Formula; Symmetry; System; Theory; Remark; Result; measured
triclinic C34H42N6NiS4; P-1; at a pressure of 3 GPa; DFT (LDA); doubtful: the cell isn't fully relaxed; volume 8.0 Å³/atom; C34H42N6NiS4 (P-1) at ambient pressure: volume = 10.96 Å³/atom (296 K, diffraction)
monoclinic magnesium silicon nitride (MgSiN2); Cm; -; TPSS; -; volume 10.8 Å³/atom; -
trigonal Nb3S2Te4; P3m1; -; hybrid DFT (HSE06); -; calculated band gap 0.00 eV; -
chalcopyrite silver aluminum selenide; I-42d; +1.6% axial strain along [110] at fixed cross-section; DFT (r2SCAN); -; calculated smallest direct gap 1.729 eV; unstrained AgAlSe2 (I-42d): band gap = 2.55 eV
monoclinic Fe4PtNi3; C2/m; -; SevenNet-0 (machine-learned potential); -; bulk modulus 145 GPa; -
tetragonal FePd2Ag; P4/mmm; -; r²SCAN+rVV10; doubtful: it relaxed to a cell whose proportions differ from the given one's by over 8%; volume 14.9 Å³/atom; -
rhombohedral Fe2PtMn3Ni2; R3m; -; PET-OMat-S (machine-learned potential); without LO-TO splitting; top optical phonon 268 cm-1; -
orthorhombic C26H18N4Ni; Cmc21; at a pressure of 4.5 GPa; r²SCAN+rVV10; -; "longest distance from C to its first shell of neighbours 1.426 Å; change in volume -14.95 %"; -
trigonal GaSiO3; P-31m; +1.5% [1-100]/[0001] shear strain; LAK; doubtful: the cell may not be fully relaxed; mean electron mass 0.40 m_e; -
Ag3GeF7; R3m; -; RS-DDH; -; calculated band gap 3.58 eV; -
Y2Ru2O7; Fd-3m; -3% biaxial strain in the (001) plane; DFT (r2SCAN); -; "spin polarisation near the Fermi level -93.69 %; largest spin moment on one atom 1.590 μB; mean in-plane stress, positive in tension -11.32 GPa"; unstrained Y2Ru2O7 (cubic pyrochlore, Fd-3m): ordered moment = 1.36 μB (for Ru, neutron powder diffraction)
CaAg6Ga2; P4/mmm; -; hybrid DFT (HSE06); -; calculated band gap 0.00 eV; -
trigonal Ti2MoSe2Te4; P3m1; -; DFT (LDA); -; density of states within about 0.2 eV of the Fermi level 0.549 states/eV per atom; -
rhombohedral Mg2HfGeO6; R3; +1.2% [0001] uniaxial strain; WC; -; hole mass (harmonic mean over directions) 1.581 m_e; -
triclinic C42H24N16O2; P-1; -; r²SCAN+rVV10; doubtful: the cell isn't fully relaxed; volume 10.3 Å³/atom; volume = 10.69 Å³/atom (200 K, diffraction)
gamma-Si3N4; Fd-3m; +1.6% uniaxial strain along [110]; DFT (LDA); -; calculated smallest direct gap 2.998 eV; unstrained Si3N4 (cubic spinel, Fd-3m): band gap = 4.8 eV (powder, soft X-ray absorption and emission spectroscopy)
tetragonal MgHg2Be2S5; I-4m2; -; hybrid DFT (HSE06); -; calculated band gap 2.34 eV; -
monoclinic Y2FeC2; C2/m; ε_biax = +3% in the (001) plane, all other strains zero; DFT-PBEsol; -; calculated band gap 0.00 eV; -
tetragonal LaScAl2O6; P4/mmm; -; DFT (LDA); -; mean electron mass 0.64 m_e; -
rhombohedral Cd3HgS2Te2; R3m; -; hybrid DFT (HSE06); -; energy of formation -0.55 eV/atom; -
Ba2IrZnO6; Fm-3m; -; DFT (r2SCAN); -; volume 13.3 Å³/atom; -
tetragonal TiCrN; P4/nmm; -; hybrid DFT (HSE06); -; lowest optical phonon at the zone centre (negative if imaginary) 190.5 cm⁻¹; -
rhombohedral V6AgSe8; R-3; -; SevenNet-l3i5 (machine-learned potential); -; "shear modulus (Hill average) 18.11 GPa; Young's modulus (Hill average) 49.52 GPa; elastic constant C11 76.81 GPa; elastic constant C12 43.87 GPa; elastic constant C13 47.50 GPa; elastic constant C33 156.9 GPa"; -
Na2La2SbCl5; I4/mmm; -; r²SCAN+D3(BJ); -; "lattice constant a 6.138 Å; lattice constant c 17.89 Å; density 3.069 g/cm³; mean distance to the nearest neighbour 2.881 Å; shortest distance from La to its first shell of neighbours 2.744 Å; longest distance from La to its first shell of neighbours 3.069 Å"; -